We ran PET-OMAD-S (machine-learned potential) on rhombohedral Sc₂YInO₆ [R3, no. 146] ((0001) in-plane biaxial strain of +1%) and found that its atomic volume is 12.5 Å^3/atom.

When rhombohedral YNb [R3̄m, no. 166] is calculated with r2SCAN, the atomic volume is 23.5 Å^3/atom.

As measured, La2O2Te (I4/mmm) has a volume of 22.13 Å³/atom (diffraction). We ran PBE on La2O2Te [I4/mmm] and found that its atomic volume is 22.6 Å^3/atom.

Experiment gives InAs (F-43m) a volume of 27.79 Å³/atom (diffraction). When wurtzite indium(III) arsenide is calculated with SevenNet-0 (machine-learned potential), the atomic volume is 29.6 Å^3/atom.

We ran PBE on BaPbZr2O6 [Pmm2] (+1.6% uniaxial strain along [001]) and found that its atomic volume is 15.4 Å^3/atom.

When rhombohedral Sr₂Mn₁₄In₃ [R3̄, no. 148] is calculated with PBE, the atomic volume is 17.7 Å^3/atom.

When tetragonal ordered PbS₀.₄Se₀.₄Te₀.₂ [I4mm, no. 107] (I4mm ordering, 20% unlike pairs) is calculated with PET-OMAD-S (machine-learned potential), the atomic volume is 28.6 Å^3/atom.

When Nb4TiCN4 [R3m] (at 5 GPa) is calculated with PBE, the atomic volume is 10.5 Å^3/atom.